Computed values

Measurements on NaBiS2 (alloy, Fm-3m) find a band gap of 1.4 eV (nanostructure, optical absorption). hybrid DFT (HSE06) predicts that NaBiS2 (sodium bismuth disulfide) (No. 66) has a calculated band gap of 1.36 eV.